Computed values

## CsNiRu<sub>2</sub>As<sub>3</sub> (Immm)
HSE06 results
computed band gap: 0.00 eV

## AlSb–GaSb mixed crystal with 50% GaSb and Zn impurities at a density of 10^17.6 cm⁻³ (growth conditions: 500 °C, anion share 0.27)
HSE (33% exact exchange) defect and phase energies with PBEsol corrections in mass action results
dopant chemical potential relative to saturation: -0.635 eV

## (001) BaIr<sub>2</sub>B<sub>2</sub> surface (I4/mmm)
r²SCAN results
workfunction: 2.16 eV

## (001) TlPb<sub>2</sub>O<sub>2</sub>Br surface (P4/nmm)
HSE06, with the vacuum from r2SCAN+rVV10 results
ionization energy (HSE06): 3.62 eV
depth of the HSE06 conduction band edge below the vacuum level at the most stable surface: 2.15 eV

## Tl<sub>2</sub>BeCl<sub>4</sub> (Pnma)
r²SCAN results
mean atomic volume: 26.6 A^3/atom

## CH<sub>3</sub>/Ge<sub>1</sub>Si<sub>2</sub>/H slab (ε = +1.5%, p = 8.5×10¹² cm⁻²)
LDA (charged gate) results
bandgap Stark shift: 75 meV

## (110) LiTl<sub>2</sub>InCl<sub>6</sub> surface (Fm-3m), against: GaAs
HSE06, with the vacuum from r2SCAN+rVV10 results
ionization energy (HSE06): 8.29 eV
E<sub>vac</sub> − E<sub>C</sub> (HSE06): 3.92 eV

## L21 Ni<sub>2</sub>ZrSn
r²SCAN results
mean atomic volume: 15.4 A^3/atom
expt.: volume 15.38 Å³/atom (diffraction)

## MoNiAs (Pnma)
r²SCAN results
site magnetic moment (max.): 0.61 μB
saturation magnetization: 0.24 T
absolute value of the spin polarization at E<sub>F</sub>: 8 %
energy of the lowest non-ferromagnetic order relative to the ferromagnetic state: 5 meV per magnetic atom

## Zr3N4 (P63/m)
r²SCAN results
mean atomic volume: 15.0 A^3/atom
expt.: Zr3N4 (I-43d): volume 10.94 Å³/atom (diffraction)

## BAs grown in a hydrogen ambient (10^−1 bar, 850 °C, anion share 0.5) with Be at a doping level of 10^19.6 cm⁻³ and given a post-growth anneal at 700 °C
HSE (25% exact exchange, 33% in cubic BN) defect energies in mass action results
log10 p (cm^-3): 19.60
log10 concentration at the solubility limit (at./cm³): 18.89
dopant chemical potential relative to saturation: 0.327 eV

## Ru3CeC(221) surface (No. 221)
r²SCAN results
surface formation energy: 2.30 J m-2